[r2SCAN] GaAcO₃ (Imma, #74): formation energy = -2.96 eV per atom
[r2SCAN] Sn₆Ni₂Co₅Sb (P6/mmm, #191), treated as non-magnetic: formation energy = 0.01 eV per atom
[r²SCAN+rVV10] CdI₂ (P4₂/nmc, #137): formation energy = -0.68 eV per atom [observed: CdI2 (hexagonal): formation enthalpy -203.3 kJ/mol (298 K)]
[r²SCAN+rVV10] IrCuTe₂ (R3̄m, #166): formation energy = -0.13 eV per atom
[r²SCAN+U+rVV10] Al₅Cu₅GeO₁₂ (P2/m, #10): formation energy = -2.28 eV per atom
[r²SCAN+U] WO₃ (Pna2₁, #33): formation energy = -2.19 eV per atom [observed: WO3 (P21/c): formation enthalpy -842.9 kJ/mol]
[r²SCANh] Hf₁₆Mg₁₅GeN₃₂ (P4̄m2, #115): formation energy = -1.62 eV per atom
[r2SCAN] Re₃InN₆ (P6̄2m, #189): formation energy = -0.13 eV per atom
[r2SCAN] NbBiO₅ (Cc, #9): formation energy = -1.82 eV per atom
[r²SCAN+rVV10] ReW₂VZr₂O₁₆ (P1̄, #2): formation energy = -2.60 eV per atom
[HSE06] Li2SrSiO4 (I-42m): formation energy = -2.76 eV per atom
[HSE06] Al₂GeO₅ (Cc, #9): formation energy = -2.59 eV per atom
[r²SCAN+rVV10] Mo2SeS3 (P3m1): formation energy = -0.93 eV per atom
[r²SCAN+rVV10] Ga₂TlLi₃O₆ (Cmc2₁, #36): formation energy = -1.91 eV per atom
[r2SCAN] Ru₃Th₂Ac (Pmmn, #59): formation energy = -0.35 eV per atom
[r²SCAN+rVV10] Sb₂F₃ (R3, #146): formation energy = -1.75 eV per atom
[r²SCAN+rVV10] ZrIr2SnSb2 (P-4m2): formation energy = -0.65 eV per atom
[r²SCAN+rVV10] InGeSe (R3̄m, #166): formation energy = -0.43 eV per atom
[r2SCAN] InTlNa₂S₄ (P2/m, #10): formation energy = -0.89 eV per atom
[r²SCAN+rVV10] Cs₂Te (Pnma, #62): formation energy = -1.26 eV per atom [observed: formation enthalpy -361.42 kJ/mol, or -1.2486 eV/atom (solution calorimetry)]
[r2SCAN] Al₉La₂ (Cmcm, #63): formation energy = -0.33 eV per atom
[r2SCAN] Cd2Si2SbAs3 (C2): formation energy = -0.14 eV per atom
[r2SCAN] LuRbSe₂ (R3̄m, #166), treated as non-magnetic: formation energy = -1.96 eV per atom
[r2SCAN] CuTi₄O₂ (Cmcm, #63): formation energy = -1.66 eV per atom